{"compound": "Hf3Cd", "space_group": "Pm-3n", "method": "DFT (r2SCAN)", "mean atomic volume [A^3/atom]": 21.3}
{"compound": "BaFe2(AsO4)2", "space_group": "P1", "method": "r²SCAN+U", "ρ_calc [g/cm³]": 5.03}
{"compound": "Bi2HfO4Br2", "space_group": "I4/mmm", "method": "r²SCANh", "calculated smallest direct gap [eV]": 3.88, "ρ_calc [g/cm³]": 8.41, "energy above the convex hull of competing phases [meV per atom]": 77}
{"compound": "NaAgI2", "space_group": "P4/mmm", "method": "DD-RSH-CAM with spin-orbit coupling", "calculated VBM–CBM gap [eV]": 2.85}
{"compound": "IrZn", "space_group": "P6_3/mmc", "method": "DFT (r2SCAN)", "rigidity modulus [GPa]": 90, "Young's modulus of elasticity [GPa]": 240}
{"compound": "Ag4ZrS4", "space_group": "P-43m", "method": "HSEsol", "mean atomic volume [A^3/atom]": 20.4}
{"compound": "goethite (FeO(OH))", "space_group": "Pnma", "method": "DFT (r2SCAN)", "bulk modulus [GPa]": 118, "measured": "bulk modulus 129 GPa (goethite, powder, 298 K, synchrotron XRD)"}
{"compound": "Cs2AsBrCl4", "space_group": "I4mm", "method": "r²SCAN+rVV10", "magnetic moment per atom [μB per atom]": 0.00}
{"compound": "Mg2Ni3CoO6", "space_group": "C2/m", "method": "r²SCAN+U", "mean atomic volume [A^3/atom]": 9.3}
{"compound": "Na2SrAsH", "space_group": "P4/mbm", "method": "hybrid DFT (HSE06)", "magnetic moment per atom [μB per atom]": 0.00}
{"compound": "BeO", "space_group": "P42/mnm", "method": "hybrid DFT (HSE06)", "calculated VBM–CBM gap [eV]": 9.14, "measured": "BeO (P63mc): band gap 10.5 eV"}
{"compound": "MnCoRuP", "space_group": "P4/nmm", "system": "double counting: fixed, kelvin: 600", "method": "PBEsol+DMFT at 600 K with a fixed double counting, paramagnetic", "DMFT spectral gap in the paramagnetic state [eV]": 0.0, "maximum persistent local magnetic moment along one axis in the paramagnetic state (DMFT) [μ_B]": 3.4, "maximum instantaneous local moment along a single axis (DMFT) [μ_B]": 3.58}
{"compound": "K3Mo6O16", "space_group": "Pmma", "method": "DFT (r2SCAN)", "ρ_calc [g/cm³]": 5.28, "energy above the convex hull of competing phases [meV per atom]": 97, "crystal binding energy relative to isolated atoms [eV per atom]": 5.37, "density of states at the Fermi energy [per eV per atom]": 0.18}
{"compound": "PtSiS", "space_group": "Pc", "method": "DFT (r2SCAN)", "magnetic moment per atom [μB per atom]": 0.00}
{"compound": "MnV3O2(OH)9·H2O", "space_group": "P1", "method": "r²SCAN+U+rVV10", "mean atomic volume [A^3/atom]": 7.8}
{"compound": "LiYB4", "space_group": "Cmmm", "method": "DFT (r2SCAN)", "mean atomic volume [A^3/atom]": 10.2}
{"compound": "CuFe2S3Br", "space_group": "Cm", "method": "DFT (r2SCAN)", "ΔE_f [eV per atom]": -0.49}
{"compound": "LaCuS2", "space_group": "P2_1/c", "method": "r²SCANh", "calculated VBM–CBM gap [eV]": 2.20}
{"compound": "LuCuS2", "space_group": "P3m1", "method": "r²SCANh", "mean atomic volume [A^3/atom]": 19.5, "measured": "LuCuS2 (Pnma): volume 20.06 Å³/atom (diffraction)"}
{"compound": "K2NaAlP2", "space_group": "Ibam", "method": "r²SCANh", "ΔE_f [eV per atom]": -0.72}
{"compound": "MgSeO3", "space_group": "P213", "method": "DFT (PBE)", "ρ_calc [g/cm³]": 4.03, "crystal binding energy relative to isolated atoms [eV per atom]": 4.25}
{"compound": "Ti6RhIr", "space_group": "R-3", "method": "DFT (PBE)", "ρ_calc [g/cm³]": 7.64, "energy above the convex hull of competing phases [meV per atom]": 26, "crystal binding energy relative to isolated atoms [eV per atom]": 6.09, "density of states at the Fermi energy [per eV per atom]": 1.48}
{"compound": "Sr2Pt4Si", "space_group": "I-4", "method": "DFT (r2SCAN)", "ΔE_f [eV per atom]": -0.79}
{"compound": "Hf2NbO6Br", "space_group": "Ama2", "method": "r²SCAN+rVV10", "magnetic moment per atom [μB per atom]": 0.00}